Calculated properties

r²SCANh gives CsScSe2 [P63/mmc] a calculated band gap E_g of 2.3 eV.
HSE06 with spin-orbit coupling predicts that Cd₂PtS₄ [Cmmm] has a calculated band gap E_g of 1.1 eV.
r²SCAN predicts that AgHoSe₂ [P2₁/c] (remark: 4f levels left out) has a calculated band gap E_g of 1.2 eV.
HSE predicts that rubidium hexabromoplatinate (Rb₂PtBr₆) [P6₃mc] has a calculated band gap E_g of 2.5 eV.
HSE predicts that CuGdK₂Mo₂O₁₀ [P1̄] has a calculated band gap E_g of 3.1 eV.
HSE gives cesium thallium trichloride (CsTlCl₃) [Fm3̄m] a calculated band gap E_g of 1.7 eV. When CsTlCl3 (perovskite) is measured, the optical gap is 2.5 eV (approximate).
GW (G0W0@r²SCAN) predicts that LiClO₄·H₂O [P1] has a calculated band gap E_g of 10.3 eV.
r²SCAN gives rorisite (CaClF) [P4/nmm] a calculated band gap E_g of 6.3 eV.
HSE gives Br₂HLa [P6₃/mmc] a calculated band gap E_g of 4.9 eV.
HSE predicts that BeSiSr [P6₃/mmc] has a calculated band gap E_g of 0.0 eV.
HSE predicts that monoclinic double perovskite strontium gadolinium tantalate has a calculated band gap E_g of 5.3 eV.
HSE gives Br₄Se₆ [C2/m] a calculated band gap E_g of 1.6 eV.
r²SCAN predicts that As₂Mn₃ [P4̄m2] has a calculated band gap E_g of 0.0 eV.
HSE06+D3 gives Mg₂SeTe [I4̄2d] a calculated band gap E_g of 3.5 eV.
r²SCAN predicts that La3Pd3SnP2 [P63/mmc] has a calculated band gap E_g of 0.0 eV.
HSE predicts that Cl₂NbSSe [P1̄] has a calculated band gap E_g of 2.1 eV.
r²SCANh predicts that NaNbO2 [P63/mmc] has a calculated band gap E_g of 2.3 eV.
HSE predicts that BaGe₂P₂ [I4₁/amd] has a calculated band gap E_g of 0.8 eV.
r²SCAN predicts that arsenopyrite-type cobalt diantimonide has a calculated band gap E_g of 0.0 eV. In experiments on it, the band gap is 0.17 eV (thermal gap).
HSE predicts that Au₃K₂Lu₅O₁₀ [R3̄m] has a calculated band gap E_g of 3.6 eV.
HSE predicts that boron oxide (B₂O₃) [C2/c] has a calculated band gap E_g of 7.4 eV. Experimentally, B2O3 (phase not stated) has a band gap of 9.0 eV.
r²SCAN gives Al₃CuRh₄ [Im3̄m] a calculated band gap E_g of 0.0 eV.
DD-r²SCANH with spin-orbit coupling predicts that KLi₂O₄Ta [Ama2] has a calculated band gap E_g of 7.9 eV.
DD-RSH-CAM with spin-orbit coupling predicts that cesium calcium chloride (CsCaCl₃) [Cmcm] has a calculated band gap E_g of 8.8 eV.
HSE predicts that Br₄Pd [Cmmm] has a calculated band gap E_g of 0.1 eV.
HSE gives CrCsFeTe₃ [Cmcm] a calculated band gap E_g of 0.0 eV.
GGA-PBE predicts that Ba₂Bi₃ [Pmmm] has a calculated band gap E_g of 0.0 eV. As measured, Ba2Bi3 (Immm) has a band gap of 0 eV (a metal, no gap).
r²SCAN predicts that FeMn₂O₆Ta [R3̄] has a calculated band gap E_g of 1.0 eV.
HSE gives KSbSr [Pnma] a calculated band gap E_g of 2.0 eV.
r²SCAN gives FeO₆Tl₃ [Ia3̄] a calculated band gap E_g of 0.1 eV.
HSE predicts that Bi₃ClO₄ [P4/mmm] has a calculated band gap E_g of 1.9 eV. Measurements on Bi3ClO4 (phase not stated) find an optical gap of 2.79 eV (powder).
HSE gives ArF₇KTe [Cmcm] a calculated band gap E_g of 5.5 eV.